1. Bi2In2GaSbSe9 (Cm): PET-OMat-S+D3(BJ) (machine-learned potential) E_form -0.4 eV/atom
2. NaLi2LaBi2 (C2/m), magnesium substituting for sodium (Mg_Na), 1 out of 4: HSE06 theoretical max. energy gap near E_F 0.227 eV, theoretical E_gap (HOMO-LUMO) 0.000 eV
3. CaAlSiH (P3m1), (11-20) facet, 10.3 Å thick film: PET-MAD-S 1.6 (machine-learned potential) surface energy per unit area 1.0 J m-2
4. V2TiO5 (Cmcm): PET-OMat-S (machine-learned potential) bulk modulus B_0 173 GPa
5. Fe2CoAl (Pmmm), silicon substituting for aluminum (Si_Al), 1 out of 8: r2SCAN density of states within about 0.4 eV of the Fermi energy 0.653 states/eV per atom, electron spin polarization in an energy window around E_F -31.40 %, net μ_spin per cell 45.94 μ_B, maximum atom-resolved spin moment 2.744 μ_B
6. RbNa2SbO4 (I-42m): HSE06 theoretical E_gap 4.5 eV
7. RuRh4 (I4/m), (001) facet, 7.5 Å thick film: PBEsol density of states within about 0.2 eV of the Fermi energy 1.707 states/eV per atom
8. KNaLaNbO5 (P4/nmm), (100) surface, 11.5 Å film: r2SCAN ionization potential 4.5 eV
9. AgGaSe2 (P-4m2), aluminum substituting for gallium (Al_Ga), 1 out of 8: mBEEF theoretical max. energy gap near E_F 0.542 eV, theoretical E_gap (HOMO-LUMO) 0.542 eV [expt.: undoped AgGaSe2 (I-42d): band gap 1.7 eV (optical absorption edge)]
10. Co3Ni5 (P2/m), neutral cobalt on the nickel site (Co_Ni) (site 1 of 3), simulation box of 32 atoms: PBEsol density of states within about 0.4 eV of the Fermi energy 1.162 states/eV per atom, electron spin polarization in an energy window around E_F -65.17 %, net μ_spin per cell 33.85 μ_B, maximum atom-resolved spin moment 1.716 μ_B
11. HfZrTa2Te8 (P-3m1), iodine substituting for tellurium (I_Te) (site 1 of 4), 1 out of 24: SG4 (remark: doubtful: it includes the strain energy of another functional's geometry) ΔE_sub -0.2 eV
12. InAl2P2As (Cm), (010) facet, 10.0 Å thick film: HSEsol ionization potential 6.0 eV
13. AuCuSn2 (P1), germanium substituting for tin (Ge_Sn) (site 3 of 6), 1 out of 12: r2SCAN ΔE_sub 0.5 eV
14. AlB2P3 (P3m1), germanium substituting for phosphorus (Ge_P) (site 4 of 6), 1 out of 18: r2SCAN ΔE_sub 2.1 eV
15. MgInVCl6 (P312), (11-20) facet, 12.6 Å thick film: mBEEF ionization potential 6.7 eV
16. BSe, neutral selenium vacancy (V_Se) in a sheet, 36-atom supercell, B-rich conditions: PET-OMat-S+D3(BJ) (machine-learned potential) defect formation enthalpy ΔH_f 4.0 eV
17. Au5Ag4Ge (P4/mmm): r2SCAN E_form 0.0 eV/atom
18. Y4Ag2ZnAl (R-3m): PBEsol c33 125.9 GPa, c44 25.41 GPa, isotropic Poisson ratio (VRH) 0.330, polycrystalline P-wave velocity 4.234 km/s, isotropic aggregate V_S 2.133 km/s, Debye temperature derived from elastic moduli 250.8 K
19. Ni3Sb (I4/mmm), neutral Ni vacancy (site 2 of 3), 32-atom cell: LDA density of states within about 0.4 eV of the Fermi energy 0.844 states/eV per atom
20. RuCo3Si8 (Fmmm), gold substituting for cobalt (Au_Co) (site 2 of 2), 1 out of 6: r2SCAN unit-cell parameter a 7.557 angstrom, b-axis lattice constant 7.517 angstrom, lattice parameter c 11.49 angstrom, average bond length at the dopant site (8 nearest neighbors) 2.556 angstrom, relative change in volume per atom 3.761 %
21. Zr2RuPt3Si4 (P-4m2), scandium substituting for zirconium (Sc_Zr), 1 out of 8: HSE06 density of states within about 0.4 eV of the Fermi energy 0.283 states/eV per atom
22. Nb6PtAl (Pm-3): r2SCAN+rVV10 density of states within about 0.4 eV of the Fermi energy 1.116 states/eV per atom
23. HfAuAg, (110)-cut slab, around 8 angstroms thick, outermost silver swapped out for copper: PBEsol electron work function 4.4 eV
24. wurtzite-derived Mg2SbN3 (Cmc21), (110) facet, 15.4 Å thick film: HSE06 surface energy per unit area 1.8 J m-2